Computed values

Compound & Symmetry & System & Functional & Remark & Result & experimental value \\
\hline
β-YDS & C2/m, no. 12 & Sb incorporated on the Si sublattice, 1-in-6 replacement & DFT-PBEsol & doubtful & substitutional energy 6.60 eV & - \\
Ge$_{3}$C(11$\bar{2}$0) surface & R3m, no. 160 & t$_{film}$ = 3.7 Å & DFT-PBEsol & doubtful: it includes the strain energy of another functional's geometry & specific surface energy 0.55 J/m^2 & - \\
PtPdSTe & R3m, no. 160 & - & r²SCAN+D3(BJ) & - & average DOS within approximately ±0.2 eV of the Fermi level 0.528 states/eV per atom; ⟨v$_{F}$⟩ 6.439 10⁵ m/s & - \\
Pb3Se2Te & P21/m & (010) surface, 6.6 Å film & DFT-HSE06 & - & ionization energy 4.82 eV & - \\
monostrontium ruthenate & Cmcm, no. 63 & - & MACE-MPA-0 (machine-learned potential) & - & formation enthalpy -1.89 eV per atom & - \\
diindium pentatelluride & I4/m, no. 87 & - & vdW-DF-C09 & - & V/N 33.6 A^3/atom & In2Te5 (C2/c): volume 35.19 Å³/atom (diffraction) \\
Ge3C2S2 & P3 & neutral C interstitial, 28-atom cell & DFT-PBEsol & doubtful: the cells may differ in a second way, such as a distortion that only some of them made, so their differences needn't come from the stated change & average DOS within approximately ±0.4 eV of the Fermi level 0.007 states/eV per atom & - \\
indium gallium antimonide (In$_{2}$GaSb$_{3}$) & Cm, no. 8 & Te incorporated on the Sb sublattice (next to 2 Ga and 2 In), 1-in-15 replacement & DFT-PBEsol & - & theoretical E$_{LUMO}$ − E$_{HOMO}$ 0.000 eV & - \\
SnSi$_{4}$Ge$_{4}$C & Cm, no. 8 & - & GFN1-xTB (tight binding) & - & V/N 20.7 A^3/atom & - \\
Ga5AlN6 & P3m1 & C substituting for N (site 5 of 6), 1 in 24 & DFT-PBEsol & doubtful & net μ$_{spin}$ per cell 0.489 Bohr magnetons; maximum site-projected spin moment 0.141 Bohr magnetons & - \\
NiSe & P4/nmm & sheet, 3 layers & DFT (LDA) & - & average DOS within approximately ±0.2 eV of the Fermi level 1.274 states/eV per atom & - \\
lead antimonide (Pb$_{5}$Sb) & R32, no. 155 & (10$\bar{1}$0) surface, t$_{film}$ = 5.2 Å & DFT-PBEsol & doubtful & average DOS within approximately ±0.2 eV of the Fermi level 0.482 states/eV per atom & - \\
MgGaAlO4 & Imma & neutral Al-on-Mg antisite, 28-atom cell, from the pure elements & LAK & doubtful: it includes the strain energy of another functional's geometry & defect formation enthalpy ΔH$_{f}$ 2.66 eV & - \\
intermetallic Ru$_{5}$Pt & P$\bar{6}$m2, no. 187 & biaxially strained by +1.5% in the (0001) plane & DFT-PBE & - & unit-cell edge length a 2.776 Å; length of lattice vector c 12.95 Å & - \\
lead metastannate(110) surface & Cmcm, no. 63 & t$_{film}$ = 9.3 Å & DFT-PBEsol & - & electron affinity (EA) 3.88 eV & - \\
lithium platinum fluoride (LiPtF$_{6}$) & R$\bar{3}$, no. 148 & Ge incorporated on the Pt sublattice, 1-in-4 replacement & DFT-PBE & - & unit-cell edge length a 5.147 Å; length of lattice vector c 13.60 Å; ⟨d$_{NN}$⟩ (dopant site, 6-fold coordination) 1.839 Å; change in cell volume per atom -1.783 % & - \\
magnesium cadmium zinc oxide (MgCdZn$_{2}$O$_{4}$) & P2/m, no. 10 & - & DFT-PBEsol & doubtful & directionally averaged hole effective mass (harmonic mean) 0.704 m0 & - \\
2H-WS2 & P63/mmc & sheet, 1 layer & r²SCAN+D3(BJ) & - & ionization energy 5.89 eV & WS2 (R3m): ionisation energy 5.74 eV (film, 1 layer) \\
Ba2ZnMoO6 & Fm-3m & (110) surface, 11.6 Å film & DFT-PBEsol & - & theoretical bandgap 1.88 eV & - \\
BN & P-6m2 & sheet, 4 layers & optB88-vdW & - & energy of cleavage 0.47 J/m^2 & - \\
silver copper oxide (Ag$_{3}$Cu$_{5}$O$_{4}$) & Cm, no. 8 & - & DFT-PBEsol & - & unit-cell edge length a 6.282 Å; length of lattice vector b 5.975 Å; length of lattice vector c 9.172 Å & - \\
intermetallic NiRu(101) surface & P4/mmm, no. 123 & t$_{film}$ = 12.7 Å & DFT-PBE & - & average DOS within approximately ±0.2 eV of the Fermi level 1.556 states/eV per atom & - \\
NbTaCN & R3m, no. 160 & - & DFT-PBE & - & formation enthalpy -0.84 eV per atom & - \\
intermetallic AgMg$_{3}$ & - & film, in (0001) orientation,, ~12 Å thick, outermost Ag replaced by Cd & DFT-PBE & doubtful & average DOS within approximately ±0.2 eV of the Fermi level 0.342 states/eV per atom & - \\